Crystal  Space group  measured  Method  Remark  Result
WP  Fm-3m  WP (Pnma): volume 14.39 Å³/atom (diffraction)  r²SCAN  -  volume 15.1 Å³/atom
TiMnSe4  C2/m, monoclinic  -  GGA-PBEsol  doubtful: it includes the strain energy of another functional's geometry  formation energy -0.79 eV/atom